Calculated properties

Q: What does HSE06@PBE give for Si2GeN4 (P1)?
A: The calculated band-gap energy is 5.24 eV.

Q: What does r2SCAN give for ordered Sn0.5Ge0.5Se (R-3m) (+1.2% uniaxial strain along [11-20])?
A: The E_strained − E_unstrained is 0.834 meV/atom and the uniaxial stress (tension positive) is 0.903 GPa.

Q: What does B3PW91 give for YN (P-6m2)?
A: The calculated E_g (direct) is 1.153 eV.
Experiment gives YN (Fm-3m) a smallest direct gap of 1.45 eV (powder, optical absorption edge).

Task: estimate the WC result for CoPdCu (P-3m1) (+1.5% biaxial strain in the (0001) plane, other dimensions held).
Answer: magnetization M 0.66 μ_B/atom

Q: What does LDA give for ordered Sc0.5In0.5N (R-3m)?
A: The lowest optical phonon frequency at Γ (imaginary shown as negative) is 137.0 cm⁻¹, the mean electronic dielectric constant ε_∞ is 8.972, the long-wavelength refractive index n_∞ averaged over polarisation directions is 2.995 and the n_e − n_o is -0.091.

Task: estimate the Buckingham (force field) result for titania(B) (C2/m) (at 6 GPa).
Answer: lowest optical phonon frequency at Γ (imaginary shown as negative) 151.9 cm⁻¹

Q: What does PBEsol0 give for ordered Cd0.5Zn0.5SnO3 (R3) (R3 order with 46% unlike pairs)?
A: The calculated band-gap energy is 3.30 eV.

Task: estimate the rev-vdW-DF2 result for ordered W0.5Mo0.5O2 (Cm) (at 3 GPa).
Answer: average volume per atom 10.9 A^3/atom

Q: What does PET-MAD-S 1.6 (machine-learned potential) give for M'-lutetium orthotantalate?
A: The average volume per atom is 11.8 A^3/atom.
When it is measured, the volume is 11.92 Å³/atom (diffraction).

Q: What does HSE06@PBE give for ordered Na0.5Li0.5IrO2 (P2/m)?
A: The calculated band-gap energy is 2.93 eV.

Task: estimate the PBE result for TiAgAl2 (P3m1).
Answer: calculated density 5.180 g/cc, average nearest-neighbor distance 2.817 Å, lattice parameter a 2.896 Å, c-axis length 9.254 Å and ⟨d_NN⟩ (Ag site, 12-fold coordination) 2.898 Å

Q: What does PBE give for Na2PtO2 (Immm)?
A: The calculated E_g (direct) is 1.925 eV.